First-principles data

Task: estimate the MACE-MPA-0 (machine-learned potential) result for TiNb$_{2}$Ga$_{3}$ in Cmmm.
Answer: bulk modulus B$_{0}$ 153 GPa

Q: What does PET-OMAD-S (machine-learned potential) give for TaRu$_{2}$Al$_{5}$ in I4/mmm (external pressure of 6 GPa)?
A: The bulk modulus B$_{0}$ is 173 GPa.

Task: estimate the SevenNet-l3i5 (machine-learned potential) result for ThSeF$_{2}$ in Pmmn.
Answer: bulk modulus B$_{0}$ 110 GPa

Task: estimate the PET-OMat-S (machine-learned potential) result for SrPdAl2 in P21/m.
Answer: bulk modulus B$_{0}$ 55 GPa

Q: What does SevenNet-0 (machine-learned potential) give for Ni$_{9}$ZnSb$_{2}$ in P4/mmm?
A: The bulk modulus B$_{0}$ is 185 GPa.

Task: estimate the r2SCAN+D3(BJ) result for C32H26P2O4 in P-1.
Answer: bulk modulus B$_{0}$ 13 GPa

Q: What does PBEsol give for Fe$_{2}$In in P$\bar{3}$m1?
A: The bulk modulus B$_{0}$ is 148 GPa.

Q: What does r2SCAN give for RuPt$_{5}$ in C2/m (external pressure of 16 GPa)?
A: The bulk modulus B$_{0}$ is 365 GPa.

Task: estimate the vdW-DF-C09 result for RbLiHfF6 in P312.
Answer: bulk modulus B$_{0}$ 29 GPa

Q: What does PBEsol give for In$_{2}$GaN$_{3}$ in P$\bar{4}$m2?
A: The bulk modulus B$_{0}$ is 150 GPa.

Q: What does MACE-MPA-0 (machine-learned potential) give for Mo$_{3}$Co$_{3}$Al$_{2}$ in R32?
A: The bulk modulus B$_{0}$ is 210 GPa.

Task: estimate the PBEsol result for ReB3 in R-3m.
Answer: bulk modulus B$_{0}$ 297 GPa

Q: What does PET-OMat-S (machine-learned potential) give for Nb$_{3}$MnSi$_{2}$Sn$_{2}$ in P$\bar{6}$m2?
A: The bulk modulus B$_{0}$ is 115 GPa.

Task: estimate the EAM (force field) result for MoAl$_{5}$ in R32 (remark: doubtful: it relaxed to a cell whose proportions differ from the given one's by over 8%).
Answer: bulk modulus B$_{0}$ 72 GPa

Task: estimate the PET-OMAD-S (machine-learned potential) result for Mg$_{2}$HgBN$_{3}$ in I4/mmm.
Answer: bulk modulus B$_{0}$ 119 GPa

Task: estimate the PET-OMat-S (machine-learned potential) result for CrPtNi$_{6}$ in P4/mmm.
Answer: bulk modulus B$_{0}$ 196 GPa

Task: estimate the PET-OMat-S (machine-learned potential) result for Cr$_{3}$NbZr$_{2}$N$_{6}$ in P3m1.
Answer: bulk modulus B$_{0}$ 209 GPa

Q: What does HSE06+D3(BJ) give for C$_{17}$H$_{10}$N$_{5}$O$_{8}$Se$_{4}$ in P$\bar{1}$ (remark: doubtful: the cell isn't fully relaxed)?
A: The bulk modulus B$_{0}$ is 14 GPa.

Q: What does PET-MAD-S 1.6+D3(BJ) (machine-learned potential) give for CsNa$_{2}$NbSe$_{4}$ in I$\bar{4}$2m?
A: The bulk modulus B$_{0}$ is 21 GPa.

Q: What does SevenNet-0 (machine-learned potential) give for MgMn2SeTe2 in Immm (remark: not the ground state)?
A: The bulk modulus B$_{0}$ is 44 GPa.

Q: What does MACE-MPA-0 (machine-learned potential) give for RuPd$_{4}$PtSi$_{3}$ in Amm2?
A: The bulk modulus B$_{0}$ is 186 GPa.

Task: estimate the HISS result for HfTiPd$_{2}$Ge$_{4}$ in P4mm.
Answer: bulk modulus B$_{0}$ 136 GPa

Task: estimate the SOGGA result for Sb$_{2}$S$_{3}$ in P2$_{1}$/m.
Answer: bulk modulus B$_{0}$ 29 GPa
As measured, Sb2S3 (Pnma) has a bulk modulus of 26.9 GPa (pressure-volume equation of state).

Q: What does PBEsol give for CoPO in P2$_{1}$3?
A: The bulk modulus B$_{0}$ is 194 GPa.

Q: What does PET-OMAD-S+D3(BJ) (machine-learned potential) give for Ag2GeSTe2 in Cmc21?
A: The bulk modulus B$_{0}$ is 49 GPa.

Task: estimate the PET-OMat-S (machine-learned potential) result for CrTa$_{2}$CN$_{2}$ in I4/mmm.
Answer: bulk modulus B$_{0}$ 249 GPa

Task: estimate the EAM (force field) result for PtPdCo$_{3}$ in Imm2.
Answer: bulk modulus B$_{0}$ 206 GPa

Q: What does PET-OMAD-S (machine-learned potential) give for Be3CdZn3S7 in R3m?
A: The bulk modulus B$_{0}$ is 79 GPa.

Q: What does r2SCAN give for ordered Hf$_{0.5}$Ti$_{0.5}$Cl$_{3}$ in Fm$\bar{3}$m?
A: The bulk modulus B$_{0}$ is 43 GPa.

Task: estimate the SevenNet-l3i5 (machine-learned potential) result for TaTi$_{2}$O$_{6}$ in P312.
Answer: bulk modulus B$_{0}$ 177 GPa

Q: What does MACE-MPA-0 (machine-learned potential) give for Cs4RbKBi2 in P-62m?
A: The bulk modulus B$_{0}$ is 8 GPa.

Q: What does Stillinger-Weber (force field) give for CdZn$_{3}$S$_{2}$Te$_{2}$ in R3m?
A: The bulk modulus B$_{0}$ is 86 GPa.